## ZrSn3S8 (space group P2/m, monoclinic), two-dimensional crystal, 2 layers thick
HSE06@PBE results
valence band maximum below the vacuum level: 7.25 eV

## MgCdTe2 (space group P-4m2, tetragonal), Bi_Mg, 1 out of 8
PET-OMat-S (machine-learned potential) results
substitutional energy: 2.44 eV

## Sr2ZrTiO6 (space group I4/m, tetragonal), neutral V_Zr, supercell size: 40 atoms
LDA results
remark: doubtful: the moment doesn't fit the electron count, so bands are partly filled on this k-mesh
net spin magnetization integrated over the cell: 1.765 Bohr magnetons
maximum atom-resolved spin moment: 0.275 Bohr magnetons

## Pb2SSe (space group P4mm, tetragonal), (110) slab, slab thickness = 12.3 Å
HSE06 results
theoretical smallest valence-to-conduction band gap at the same k-point: 1.653 eV
experimental value: bulk PbS0.5Se0.5 (alloy, Fm-3m): band gap 0.33 eV (300 K)

## H2CdO2, P_O in a sheet, with 25% phosphorus
PBE results
remark: doubtful
net spin magnetization integrated over the cell: 0.143 Bohr magnetons
maximum atom-resolved spin moment: 0.013 Bohr magnetons

## NbSiC2 (space group R3m), neutral Si vacancy, 28-atom cell, from the pure elements
PBEsol results
formation energy: 3.86 eV

## orthorhombic FeTe2, (001) slab, slab thickness = 9.7 Å
r2SCAN results
remark: doubtful
E_vac − E_CBM: 4.80 eV

## HfZrN2 (space group P-6m2, hexagonal), (11-20) slab, slab thickness = 9.5 Å
LDA results
vacuum work function: 3.39 eV

## Mg3Zn5O8 (space group Pm, monoclinic), F_O (site 2 of 8), 1 out of 16
PBEsol results
length of lattice vector a: 7.697 Å
cell length b: 3.278 Å
c: 7.695 Å
average distance from the dopant site to its 4 nearest neighbors: 2.175 Å
relative change in volume per atom: 2.031 %

## GaAlAs2 (space group P3m1, trigonal)
PBE results
theoretical maximum bandgap in the neighbourhood of the Fermi energy: 0.883 eV
theoretical HOMO-LUMO gap: 0.883 eV

## LiMgPdSn-type MnFeCoSi
PBE results
theoretical energy band gap: 0.00 eV

## Si, (111) slab, H-terminated 9.4 Å slab
PBE0@PBE results
theoretical energy band gap: 2.40 eV
experimental value: bulk Si (diamond structure, Fd-3m): band gap 1.12 eV

## NbNiSi (space group F-43m, cubic), (110) slab, slab thickness = 7.9 Å
r2SCAN results
remark: doubtful
density of states within about 0.2 eV of the Fermi energy: 0.351 states/eV per atom

## HfTiSi4 (space group P21/m, monoclinic), neutral V_Hf, supercell size: 24 atoms
PBEsol results
average outward displacement of the defect's nearest neighbors: -0.114 Å
maximum host-atom displacement Δr_max: 0.184 Å

## TaNbC (space group P3m1), neutral Ta vacancy, 27-atom cell
PBE results
density of states within about 0.4 eV of the Fermi energy: 0.473 states/eV per atom

## HfCoNiSi2 (space group I-4m2, tetragonal), (100) slab, slab thickness = 7.4 Å
WC results
remark: doubtful: it includes the strain energy of another functional's geometry
surface energy σ: 2.54 J m⁻²

## wurtzite LiBr (space group P63mc, hexagonal)
optB88-vdW results
theoretical maximum bandgap in the neighbourhood of the Fermi energy: 4.924 eV
theoretical HOMO-LUMO gap: 4.924 eV
experimental value: LiBr (rock salt, Fm-3m): band gap 7.6 eV (mostly low-temperature values)

## Pb2CGe (space group R3m, rhombohedral)
PBEsol results
density of states within about 0.2 eV of the Fermi energy: 0.273 states/eV per atom
avg. Fermi velocity v_F: 5.556 10⁵ m/s

## hexagonal MoP
PBE results
atomic volume: 14.5 Å3/atom
experimental value: volume 14.35 Å³/atom (diffraction)

## zinc-blende SiGe, neutral V_Si, supercell size: 54 atoms
r2SCAN results
remark: doubtful
net spin magnetization integrated over the cell: 0.250 Bohr magnetons
maximum atom-resolved spin moment: 0.016 Bohr magnetons

## hexagonal Rb3As, (0001) slab, slab thickness = 10.9 Å
PBE results
mean nearest-neighbour distance: 3.627 Å
film thickness (nucleus to nucleus): 9.253 Å
shortest interatomic distance: 3.565 Å

## Mn3Pd2Au (space group Cmmm)
MACE-MPA-0 (machine-learned potential) results
remark: doubtful: it relaxed to a cell whose proportions differ from the given one's by over 8%; without LO-TO splitting
highest phonon wavenumber at q = 0 (without LO–TO splitting): 209 cm⁻¹

## LiSbTe2 (space group P-3m1, trigonal), (10-10) slab, slab thickness = 11.1 Å
optB88-vdW results
E_vac − E_CBM: 4.43 eV

## Hg2SiO4 (space group Fddd, orthorhombic)
MACE-MPA-0+D3(BJ) (machine-learned potential) results
atomic volume: 14.6 Å3/atom